Calculated properties

| Formula | Symmetry | Functional | Distance to the convex hull [meV atom⁻¹] | Energy of cohesion [eV per atom] | Density [g/cm3] | Formation energy E_f calculated with spin–orbit coupling (SOC) [eV per atom] | lab value |
|---|---|---|---|---|---|---|---|
| bismuth thioiodide | P21/m | r2SCAN+rVV10 | 33 | 2.83 | 5.86 | -0.361 | BiSI (Pnma): density = 6.87 g/cm³ (298 K, X-ray), formation enthalpy = -120 kJ/mol (at 298 K, by electromotive force measurements) |